Computed values

D03 Fe3Ga (Fm-3m) was studied in DFT (r2SCAN), where its N(E) within ~0.2 eV of EF equals 0.950 states/eV per atom, its average Fermi velocity equals 2.894 10⁵ m/s, its spin polarization P close to the Fermi level equals -65.37 % and its maximum site-projected spin moment equals 2.666 μB. Experimentally, it has an ordered moment of 2.5 μB (for Fe).
AuGaS2 (No. 156) was studied in DFT (LDA), where its N(E) within ~0.2 eV of EF equals 0.153 states/eV per atom and its average Fermi velocity equals 2.481 10⁵ m/s.
silver (Ag) (No. 166) (+3% [1-100] uniaxial strain, lateral dimensions fixed) was studied in DFT (r2SCAN), where its N(E) within ~0.2 eV of EF equals 0.270 states/eV per atom, its average Fermi velocity equals 13.95 10⁵ m/s and its longitudinal stress in uniaxial tension (+) or compression (−) equals 3.759 GPa.
Within r²SCAN+rVV10, ordered Ta0.4Nb0.6N (No. 12) (pressure: 4 GPa) is found to have a N(E) within ~0.2 eV of EF of 0.374 states/eV per atom.
ordered Hf0.75Ti0.25N (No. 44) was studied in TPSS, where its N(E) within ~0.2 eV of EF equals 0.276 states/eV per atom.
ordered Ga0.25Al0.75Sb (No. 25) was studied in DFT (r2SCAN), where its N(E) within ~0.2 eV of EF equals 0.512 states/eV per atom.
Within DFT (r2SCAN), WMo3N4 (P2/m) (+2% uniaxial strain along [010]) is found to have a N(E) within ~0.2 eV of EF of 0.416 states/eV per atom.
Rb4CuPBr3 (No. 187) (pressure: 0.5 GPa) was studied in DFT (PBEsol), where its N(E) within ~0.2 eV of EF equals 0.230 states/eV per atom, its spin polarization P close to the Fermi level equals 8.99 % and its maximum site-projected spin moment equals 0.052 μB.
Within DFT (PBE), Fe5Co2PdNi2 (No. 123) (-1.5% [001] uniaxial strain) is found to have a N(E) within ~0.2 eV of EF of 1.103 states/eV per atom, a spin polarization P close to the Fermi level of -74.57 %, a maximum site-projected spin moment of 2.873 μB and a longitudinal stress in uniaxial tension (+) or compression (−) of -2.246 GPa.
Within DFT (LDA), HfSTe (P-6m2) is found to have a N(E) within ~0.2 eV of EF of 0.527 states/eV per atom.
zirconium diselenide (ZrSe2) (No. 194) was studied in SCAN (remark: doubtful), where its N(E) within ~0.2 eV of EF equals 0.119 states/eV per atom.
Within DFT (PBEsol), CoNi3Si4 (Pm) (+1.5% biaxial strain in the (010) plane) is found to have a N(E) within ~0.2 eV of EF of 0.287 states/eV per atom, a strain-induced change in total energy of 1.218 meV per atom and an avg. in-plane stress (+ = tension) of 1.279 GPa.